GaNbO4 (I41md) by r²SCAN -> shear modulus 97.4 GPa, Young's modulus 255 GPa
monoclinic Sc4AsP2 (C2/c, no. 15) by HSE -> calculated band gap 0.00 eV
monoclinic Sr2CuPdO4 (P2_1/m, no. 11) by r²SCAN -> formation energy -1.86 eV/atom
FeCo3Pt (Cm) by r²SCAN -> formation energy -0.08 eV/atom
CoNiH2 (P4/mmm) by r²SCAN -> density 7.78 g/cm³, energy above competing phases 85 meV/atom, cohesive energy 3.44 eV/atom, states at Fermi level 0.49 per eV per atom
SrCaSn (Pnma) by HSE -> formation energy -0.74 eV/atom
RbScSe2 (C2/c) by r2SCAN+rVV10 -> mass that the first step gives off as Se 13.7 %
cubic Ba2AgTaO6 (Fm-3m, no. 225) by r²SCAN -> formation energy -2.45 eV/atom
triclinic La3CI5 (P-1, no. 2) by HSE -> calculated band gap 0.55 eV
rhombohedral KPt2Te3 (R-3m, no. 166) by r²SCAN -> density 7.39 g/cm³, energy above competing phases -41 meV/atom
Ra2LaOsO6 (Fm-3m) by PBE0 -> net magnetic moment 0.00 μB/atom
Cs4FeS2I2 (Immm) by a learned potential, quasi-harmonic to first order, on a structure that the potential relaxed and DFT didn't -> mean linear thermal expansion at 300 K by a learned potential 43.8 10⁻⁶/K, mean Grüneisen parameter at 300 K by a learned potential 1.72, thermal pressure coefficient at 300 K by a learned potential 1.71 MPa/K, thermal expansion along a at 300 K by a learned potential 43.7 10⁻⁶/K, thermal expansion along b at 300 K by a learned potential 45.3 10⁻⁶/K, thermal expansion along c at 300 K by a learned potential 42.5 10⁻⁶/K
trigonal Cs2Fe5O8 (P3m1, no. 156) by r2SCAN+rVV10 -> net magnetic moment 0.00 μB/atom
monoclinic Tl2PbCdSe4 (C2, no. 5), compare: mixture by GGA-PBEsol -> volume in PBEsol 26.37 Å³ per atom, formation energy in PBEsol -0.342 eV per atom
KPd3Br7 (R3) by HSE -> calculated band gap 2.05 eV
monoclinic MoRuAs2 (P2_1/m, no. 11) by r²SCAN -> volume 15.8 Å³/atom
rhombohedral NaAlGe2O6 (R3, no. 146) by r²SCAN -> net magnetic moment 0.00 μB/atom
hexagonal LuOs2Be3 (P6/mmm, no. 191) by r²SCAN -> formation energy -0.22 eV/atom
tetragonal CoIr4Al5 (P4/mmm, no. 123) by r²SCAN -> calculated band gap 0.00 eV
tetragonal Yb4Sb2O (I4/mmm, no. 139) by r2SCAN+rVV10 -> bulk modulus 63 GPa
tetragonal Tl2CuNiCl6 (I4/m, no. 87) by r2SCAN+U -> largest atomic moment 1.62 μB, magnetisation 0.00 T, lead of parallel spins over the best other order -2 meV per magnetic atom
monoclinic Ba2SrWO6 (C2, no. 5) by HSEsol -> volume 20.1 Å³/atom
trigonal YMg2Pd3 (P-3m1, no. 164) by r²SCAN -> density 7.05 g/cm³, energy above competing phases 41 meV/atom, cohesive energy 4.05 eV/atom, states at Fermi level 0.44 per eV per atom
orthorhombic TiVO4 (Cmmm, no. 65) by HSE -> net magnetic moment 0.17 μB/atom
monoclinic SrPb2WO6 (P2_1/c, no. 14) by GGA-PBE -> net magnetic moment 0.00 μB/atom
rhombohedral KScSe2 (R-3m, no. 166) by mBJ -> calculated excess of the least direct gap over the band gap in mBJ 0.47 eV
cubic LiLa4B3N6 (Im-3m, no. 229) by GGA-PBE -> density 5.57 g/cm³, energy above competing phases 214 meV/atom, cohesive energy 5.95 eV/atom, states at Fermi level 0.50 per eV per atom
Te2O5 (P21) by r²SCAN -> density 5.58 g/cm³, energy above competing phases -7 meV/atom, cohesive energy 3.68 eV/atom; vs measured: density = 5.69 g/cm³
cubic Sr4P3 (I-43d, no. 220) by r²SCAN -> volume 28.4 Å³/atom
monoclinic K4O(CO3) (C2/m, no. 12) by r²SCAN -> density 2.31 g/cm³, energy above competing phases 28 meV/atom, cohesive energy 4.12 eV/atom
rhombohedral Tl6SnI10 (R3, no. 146) by HSE06, on r2SCAN+rVV10's cells -> HSE06 gap's slope with pressure -87.0 meV per GPa, slope of the HSE06 band gap with the logarithm of the volume 1.64 eV
orthorhombic PtSi (Pnma, no. 62) by the RPA on formation and cohesion (on PBEsol's orbitals) -> formation energy by the RPA -0.64 eV per atom; vs measured: formation enthalpy = -120 kJ/mol, or -0.62 eV/atom (298.15 K)